Comparing methods with experiment: volume

SrY2Si3O10 (P-1): calculated: r²SCAN+rVV10 12.69 Å³/atom; DFT-r2SCAN 12.87 Å³/atom | lab: 12.83 Å³/atom (diffraction)
C10H9N3OS (P-1): calculated: r²SCAN+rVV10 10.09 Å³/atom | lab: 10.74 Å³/atom (293 K, diffraction)
BC8 Si: calculated: r²SCANh 18.21 Å³/atom; GFN1-xTB (tight binding) 20.17 Å³/atom; optB86b-vdW 18.36 Å³/atom; DFT-PBEsol 18.01 Å³/atom; PET-MAD-S 1.6 (machine-learned potential) 18.36 Å³/atom; DFT-PBE 18.47 Å³/atom; DFT (LDA) 17.74 Å³/atom; DFT-r2SCAN 18.33 Å³/atom | lab: 18.26 Å³/atom (diffraction)
C6H12N6O9Pb (P-1): calculated: r²SCAN+rVV10 9.63 Å³/atom | lab: 9.94 Å³/atom (110 K, diffraction)
C6H3Br3N2 (Pca21): calculated: r²SCAN+rVV10 14.91 Å³/atom | lab: 15.49 Å³/atom (173 K, diffraction)
HfFeGa2 (Pnma): calculated: DFT-r2SCAN 15.38 Å³/atom | lab: 15.50 Å³/atom (diffraction)
C3H2Cl3N3 (P21/c): calculated: r²SCAN+rVV10 14.56 Å³/atom | lab: 15.32 Å³/atom (173 K, diffraction)
SmGa2 (P6/mmm): calculated: DFT-PBEsol 21.02 Å³/atom; DFT-r2SCAN 21.7 Å³/atom; r²SCAN+rVV10 21.42 Å³/atom | lab: 21.66 Å³/atom (diffraction)
dolomite CaMg(CO3)2: calculated: PBE0 10.73 Å³/atom; DFT (LDA) 10.19 Å³/atom; MS2 10.67 Å³/atom; DFT-PBE 11.04 Å³/atom; optB86b-vdW 10.7 Å³/atom; DFT-r2SCAN 10.64 Å³/atom; DFT-HSE06 10.74 Å³/atom; DFT-PBEsol 10.62 Å³/atom | lab: 10.72 Å³/atom (diffraction); 10.67 Å³/atom (297 K, diffraction); 10.69 Å³/atom (diffraction)
Ba3Sn2S7 (P21/c): calculated: r²SCAN+rVV10 28.77 Å³/atom | lab: 28.70 Å³/atom (diffraction)
Ti5O9 (P-1): calculated: DFT-HSE06 10.58 Å³/atom; r²SCAN+U 10.7 Å³/atom; DFT-r2SCAN 10.54 Å³/atom; r²SCANh 10.52 Å³/atom | lab: 10.61 Å³/atom (diffraction)
C6H10Cl2N2O (P-1): calculated: r²SCAN+rVV10 9.71 Å³/atom | lab: 10.05 Å³/atom (190 K, diffraction)